DFT results

Crystal, Symmetry, Case, Theory, Result, experimental value
Na2CuAs, Cmcm, -, r2SCAN+rVV10, E_form -0.45 eV/atom, -
CrO2H, R-3m, -, r2SCAN+U, E_form -1.91 eV/atom, Cr2O3(H2O) (phase not stated): formation enthalpy = -360 kcal/mol (298 K)
Ti3MgLi2O8, No. 166, -, r2SCAN, V/N 10.5 Å³ per atom, -
Na4LiAl2P, P-6m2, -, LAK, magnetization M 0.00 Bohr magnetons per atom, -
PtLaSb, No. 186, -, r2SCAN, E_form -1.34 eV/atom, -
LaCsS2, No. 194, -, HSE06, calculated band gap 3.53 eV, -
BaSrCaAs2, P21/m, -, r2SCAN, density 3.97 g/cc; atomisation energy per atom 3.71 eV/atom, -
LaN, No. 63, -, PBE, E_form -1.15 eV/atom, "LaN (Fm-3m): formation enthalpy = -316.9 kJ/mol (powder, 298 K, oxide melt solution calorimetry)"
CuBr2, No. 122, -, r2SCAN+rVV10, density 4.60 g/cc; atomisation energy per atom 2.68 eV/atom, "CuBr2 (C2/m): cohesive energy = 169 kcal/mol (298 K); CuBr2 (monoclinic, C2/m): density = 4.77 g/cm³ (298 K)"
AlLiRb2F6, No. 225, temperature: 1200, PET-MAD, "mean CLTE, 300 K to 1200 K (MD, universal potential) 46.8 ×10⁻⁶ K⁻¹; thermal expansion anisotropy (max − min over the cell axes) from 300 K to 1200 K in MD with a universal interatomic potential 0.0 ×10⁻⁶ K⁻¹", -
KAlSi3O8, P3, compare: structure, PBEsol, PBEsol equilibrium volume 14.77 Å³ per atom; formation energy calculated with the PBEsol functional -2.839 eV/atom, "KAlSi3O8 (sanidine, C2/m): formation enthalpy = -3964.9 kJ/mol (298 K)"
NaCuMnSe2, P21/m, -, r2SCAN, maximum on-site magnetic moment 4.11 μB; saturation magnetic polarisation Js 0.00 T; ferromagnetic stabilization energy relative to the lowest competing magnetic order -187 meV per magnetic atom, -